Simulation summary

The (100) surface of LaRhPtAl$_{2}$ (space group P4/nmm) (t$_{film}$ = 8.7 Å) was studied in DFT (r2SCAN), where its surface energy γ equals 1.5 J m⁻².

LiAuP$_{2}$ (space group C2/m) was studied in AM05, where its computed largest spacing between adjacent energy levels near the Fermi level equals 0.213 eV and its computed energy gap between occupied and unoccupied states equals 0.213 eV.

YMn6Sn6 (Y166) (space group No. 191) was studied in DFT (r2SCAN), where its a-axis lattice constant equals 5.677 angstrom and its cell parameter along the c axis equals 9.181 angstrom. When YMn6Sn6 (P6/mmm) is measured, a = 5.535, c = 9.03 Å.

WAl5 (space group P6322) was studied in DFT (r2SCAN), where its a-axis lattice constant equals 4.870 angstrom and its cell parameter along the c axis equals 8.826 angstrom.

PtCuGa4 (space group P4/mmm) was studied in SevenNet-l3i5 (machine-learned potential), where its Hill-averaged shear modulus G$_{H}$ equals 9.03 GPa, its Young's modulus E in the Hill approximation equals 26.09 GPa, its elastic tensor component C$_{11}$ equals 96.46 GPa, its elastic tensor component C$_{12}$ equals 62.85 GPa, its elastic tensor component C$_{13}$ equals 72.94 GPa and its elastic tensor component C$_{33}$ equals 86.23 GPa.

Ti on the Sc site (8-fold site) in Sc$_{4}$IrCoNi$_{2}$ (space group R$\bar{3}$m) (1 out of 16) was studied in DFT (r2SCAN), where its DOS near E$_{F}$ (about ±0.4 eV) equals 0.629 states/eV per atom.

W6PtAl (space group Pm-3) was studied in DFT (r2SCAN), where its atomic volume equals 16 Å3/atom.

Within DFT (r2SCAN), Te on the Sn site in Sr$_{2}$SnO$_{4}$ (strontium orthostannate) (space group Cmce) (1 out of 4) is found to have an a-axis lattice constant of 5.760 angstrom, a lattice constant b of 12.55 angstrom, a cell parameter along the c axis of 5.903 angstrom, a ⟨d⟩ from the doped site to its 6 NNs of 2.138 angstrom and a relative variation of the volume per atom of 2.503 %.